Calculated properties

When RuO2 (space group P42/mnm) (+2% biaxial strain in the (001) plane) is calculated with GGA-PBEsol, the density of states within about 0.2 eV of the Fermi level is 0.657 states/eV per atom, the Drude plasma energy (mean over directions) is 3.612 eV, the Drude plasma energy (in the basal plane) is 3.626 eV, the Drude plasma energy (along c) is 3.584 eV, the resistivity times mean free path, ρλ (mean over directions) is 11.40 10⁻¹⁶ Ω m² and the resistivity times mean free path, ρλ (in the basal plane) is 11.55 10⁻¹⁶ Ω m². As measured, RuO2 (P42/mnm) has a plasma energy of 3.16 eV (in the basal plane, for light polarised along a, at 10 K and at room temperature, from optical reflectivity, on a single crystal). As measured, unstrained RuO2 (P42/mnm) has a plasma energy of 5.22 eV (Drude term of Drude-Lorentz fit, bulk).
We ran DFT-LDA on hexagonal PbHg₂ (space group P6/mmm) (in the NaHg₂ lattice) and found that its density of states within about 0.2 eV of the Fermi level is 0.335 states/eV per atom and its mean Fermi velocity is 10.97 10⁵ m/s.
When Mo2CoNi (space group Pmmm) is calculated with GGA-PBE, the density of states within about 0.2 eV of the Fermi level is 0.772 states/eV per atom and the mean Fermi velocity is 3.548 10⁵ m/s.
When cubic ordered Mg₀.₅Cd₀.₅Ag (space group Fm3̄m) is calculated with DFT-LDA, the density of states within about 0.2 eV of the Fermi level is 0.255 states/eV per atom and the mean Fermi velocity is 13.83 10⁵ m/s.
We ran GGA-PBE on AlB2-type magnesium diboride (at 20 GPa) and found that its density of states within about 0.2 eV of the Fermi level is 0.218 states/eV per atom and its mean Fermi velocity is 8.712 10⁵ m/s.
We ran GGA-PBE on δ-TiH2 (space group Fm-3m) and found that its density of states within about 0.2 eV of the Fermi level is 0.582 states/eV per atom and its mean Fermi velocity is 1.901 10⁵ m/s.
When B19 TiPt (space group Pmma) is calculated with WC, the density of states within about 0.2 eV of the Fermi level is 0.989 states/eV per atom and the mean Fermi velocity is 3.379 10⁵ m/s.
When B2 YCu is calculated with DFT-LDA, the density of states within about 0.2 eV of the Fermi level is 0.560 states/eV per atom and the mean Fermi velocity is 6.055 10⁵ m/s.
We ran r2SCAN meta-GGA on hcp scandium (space group P6₃/mmc) and found that its density of states within about 0.2 eV of the Fermi level is 1.808 states/eV per atom and its mean Fermi velocity is 2.539 10⁵ m/s.
When tetragonal MoP (molybdenum phosphide) (space group I4₁md) (in the TaP lattice) is calculated with GGA-PBEsol, the density of states within about 0.2 eV of the Fermi level is 0.656 states/eV per atom and the mean Fermi velocity is 3.781 10⁵ m/s.
When AlB2-type tantalum diboride (space group P6/mmm) ((112̄0)-plane biaxial strain: -2%) is calculated with r2SCAN meta-GGA, the density of states within about 0.2 eV of the Fermi level is 0.301 states/eV per atom, the mean Fermi velocity is 9.346 10⁵ m/s, the Drude plasma energy (mean over directions) is 9.423 eV, the resistivity times mean free path, ρλ (mean over directions) is 5.719 10⁻¹⁶ Ω m², the energy relative to the unstrained cell is 15.64 meV/atom and the mean in-plane stress, positive in tension is -14.22 GPa.
When Co2P (space group Fm-3m) (on the lattice of Ir2P) is calculated with GGA-PBE (remark: doubtful), the density of states within about 0.2 eV of the Fermi level is 0.845 states/eV per atom.
We ran revPBE on Zr3Si (space group Pm-3m) (on the lattice of Zr3Al) and found that its density of states within about 0.2 eV of the Fermi level is 1.035 states/eV per atom and its mean Fermi velocity is 3.233 10⁵ m/s.
We ran GGA-PBEsol on InRh (space group Pm-3m) (on the lattice of YRh) and found that its density of states within about 0.2 eV of the Fermi level is 0.686 states/eV per atom, its mean Fermi velocity is 3.635 10⁵ m/s, its Drude plasma energy (mean over directions) is 4.370 eV and its resistivity times mean free path, ρλ (mean over directions) is 12.88 10⁻¹⁶ Ω m².
When L12 Pt₃In (space group Pm3̄m) is calculated with r2SCAN meta-GGA, the density of states within about 0.2 eV of the Fermi level is 0.716 states/eV per atom, the mean Fermi velocity is 4.152 10⁵ m/s, the Drude plasma energy (mean over directions) is 4.999 eV and the resistivity times mean free path, ρλ (mean over directions) is 9.634 10⁻¹⁶ Ω m².
When indium monotelluride-II (at 6 GPa) is calculated with GGA-PBEsol, the density of states within about 0.2 eV of the Fermi level is 0.402 states/eV per atom, the mean Fermi velocity is 11.34 10⁵ m/s, the Drude plasma energy (mean over directions) is 7.514 eV and the resistivity times mean free path, ρλ (mean over directions) is 10.88 10⁻¹⁶ Ω m².